KO3Br in R3m, (11-20) surface, 8.9 Å film by PBEsol -> VBM depth below vacuum 6.63 eV
Ag3In in Pmmn by TM (remark: doubtful: it includes the strain energy of another functional's geometry) -> heat of formation -0.08 eV/atom
Cu3Nb2O8 in P-1, Ba substituting for Nb, 1 in 4 by r²SCANh (remark: not the ground state) -> computed maximum bandgap in the neighbourhood of the Fermi energy 1.460 eV, computed E_gap (HOMO-LUMO) 1.460 eV, net magnetic moment of the simulation cell (spin only) 3 μB, max. atomic spin moment ms 0.732 μB; vs experimental value: Cu3Nb2O8 (P-1): band gap 2.5 eV (film, 145 nm, 295 K, UV-vis absorption edge)
Ca2AgIn5 in I4/mmm, neutral Ca vacancy, 32-atom cell, from the pure elements by LDA (remark: doubtful: it includes the strain energy of another functional's geometry) -> formation energy E_f 2.40 eV
Hf3Zr4TaN8 in R-3m, #166, titanium replacing zirconium (Ti_{Zr}) (site 1 of 2), sublattice concentration 1/8 by PBEsol -> N(E) within ~0.4 eV of EF 0.337 states/eV per atom
Sc8As3Te3Se in R-3m, neutral H interstitial, 30-atom cell by HSE06 -> N(E) within ~0.4 eV of EF 0.417 states/eV per atom
MnCo2Se6 in C2/m, sheet, 2 layers by HISS (remark: doubtful: the cells may be in different spin or electronic states, so their differences needn't come from the stated change) -> spin polarization near EF 5.86 %
SrCaNF(11-20) in R3m, #160, film 5.4 angstroms in thickness by r2SCAN -> VBM depth below vacuum 2.60 eV
SrYZn2Ga2(11-20) in P-3m1, #164, film 8.9 angstroms in thickness by PBEsol -> work function 3.56 eV
GaB2P3 in Cm, #8, sulfur replacing phosphorus (S_{P}) (site 2 of 6), sublattice concentration 1/12 by SOGGA (remark: doubtful: it includes the strain energy of another functional's geometry) -> substitution energy E_sub 1.05 eV
Y4IrAg3(110) in P4/mmm, #123, film 9.9 angstroms in thickness by PET-OMat-S (machine-learned potential) -> specific surface energy 0.83 J m⁻²
TiRuRhZn in P4mm, #99, neutral titanium-on-ruthenium antisite (Ti_{Ru}), vs. pure elements, 32 atoms/cell by HSE06 (remark: doubtful: it includes the strain energy of another functional's geometry) -> formation energy E_f 0.49 eV